Simulation summary

Within PBEsol, Pt<sub>9</sub>MgAl<sub>2</sub> [P-3m1, #164] (using the Pt<sub>9</sub>Al<sub>2</sub>Ga cell parameters) (remark: without LO-TO splitting) is found to have a highest zone-center phonon of 298 cm⁻¹.
tulameenite (FePt<sub>2</sub>Cu) was studied in HSE06 (remark: without LO-TO splitting), where its highest zone-center phonon equals 252 cm⁻¹.
Within r2SCAN, Cs<sub>3</sub>TaS<sub>2</sub>Se<sub>2</sub> [Fmm2, #42] (remark: without LO-TO splitting) is found to have a highest zone-center phonon of 431 cm⁻¹.
CdHgZn<sub>2</sub>Se<sub>4</sub> [P3m1, #156] (at 6 GPa) was studied in Stillinger-Weber (force field) (remark: without LO-TO splitting), where its highest zone-center phonon equals 348 cm⁻¹.
PdZn2 [P-3m1] was studied in r2SCAN (remark: without LO-TO splitting), where its highest zone-center phonon equals 197 cm⁻¹.
Within r2SCAN, HgHfCl6 [R-3] (+1.5% uniaxial strain along [0001]) (remark: without LO-TO splitting) is found to have a highest zone-center phonon of 338 cm⁻¹.
Within r2SCAN+rVV10, GeSb<sub>2</sub>S<sub>2</sub>Te<sub>2</sub> [R3m, #160] (+3.6% shear, axes [11-20] and [0001]) (remark: without LO-TO splitting) is found to have a highest zone-center phonon of 249 cm⁻¹.
InGaAs<sub>2</sub> [Cm, #8] was studied in MACE-MPA-0 (machine-learned potential) (remark: without LO-TO splitting), where its highest zone-center phonon equals 235 cm⁻¹.
Within PET-MAD-S 1.6 (machine-learned potential), Rb3KSe2 [P-4m2] (remark: without LO-TO splitting) is found to have a highest zone-center phonon of 119 cm⁻¹.
Within PET-OMAD-S (machine-learned potential), Al<sub>2</sub>AsSb [P-4m2, #115] (biaxially strained by +2.4% in the (001) plane, cell otherwise fixed) (remark: without LO-TO splitting) is found to have a highest zone-center phonon of 332 cm⁻¹.
In experiments on unstrained TaNO (P21/c), the highest zone-centre phonon is 835 cm⁻¹ (powder, Raman at ambient conditions). gamma-TaNO (biaxially strained by +2.4% in the (100) plane, cell otherwise fixed) was studied in r2SCAN (remark: without LO-TO splitting), where its highest zone-center phonon equals 924 cm⁻¹.
Sn<sub>2</sub>Si<sub>3</sub>C<sub>3</sub> [Pm, #6] (biaxial ε<sub>∥</sub> = -0.5%, (100) plane) was studied in r2SCAN (remark: without LO-TO splitting), where its highest zone-center phonon equals 989 cm⁻¹.
Within PBEsol, LaY<sub>2</sub>O<sub>4</sub>I [P4/mmm, #123] (remark: without LO-TO splitting) is found to have a highest zone-center phonon of 521 cm⁻¹.
Measurements on unstrained KTaO3 (Pm-3m) find a highest zone-centre phonon of 546 cm⁻¹ (single crystal, 300 K, hyper-Raman scattering). Within PBEsol, cubic perovskite potassium tantalate (uniaxially strained by +2.4% along [001]) (remark: without LO-TO splitting) is found to have a highest zone-center phonon of 529 cm⁻¹.
Within PBEsol, CsLaTe2 [R3m] (remark: without LO-TO splitting) is found to have a highest zone-center phonon of 141 cm⁻¹.
Within r2SCAN, Sc3GaN4 [C2/m] (remark: without LO-TO splitting) is found to have a highest zone-center phonon of 659 cm⁻¹.